Mn2GeSe4 [I-42m], -1.6% uniaxial strain along [001] by HSE12s -> theoretical smallest direct gap 2.472 eV, largest spin moment on one atom 4.447 μB
Cd$_6$S$_2$SeTe$_3$ [#8], biaxially strained by +2% in the (001) plane by HSEsol -> theoretical smallest direct gap 1.115 eV
FeGaLa$_3$S$_7$ [#173], ferromagnetic configuration by HSE06 (remark: doubtful: the run may have ended in a false, metastable or unconverged electronic or spin state) -> theoretical smallest direct gap 3.200 eV
CaIrO3-type GeMgO$_3$, biaxially strained by -1% in the (100) plane by HSE06 -> theoretical smallest direct gap 4.875 eV, median energy of the optical transitions 13.12 eV; vs expt.: unstrained GeMgO3 (Pbca): optical gap = 5.68 eV (polycrystal, 295 K, diffuse reflectance)
Ge$_2$Sb$_2$Se$_5$ [#8], +1.5% [100] uniaxial strain by r2SCAN (remark: doubtful: the cells may differ in a second way, such as a distortion that only some of them made, so their differences needn't come from the stated change) -> theoretical smallest direct gap 0.206 eV
S$_4$Se$_2$Sn$_2$Zr [#8], +1.6% [010] uniaxial strain by HSE06+D3 -> theoretical smallest direct gap 1.823 eV, hole mass (harmonic mean over directions) 0.452 m_e, energy relative to the unstrained cell 2.421 meV/atom, uniaxial stress, positive in tension 1.785 GPa
Mg2CdZnS4 [P3m1] by PBEsol+D3(BJ) -> theoretical smallest direct gap 1.791 eV
AlAu$_2$GaSSe$_3$ [#1], at the lattice parameters of Ag$_2$AlGaSSe$_3$ by LDA -> theoretical smallest direct gap 1.382 eV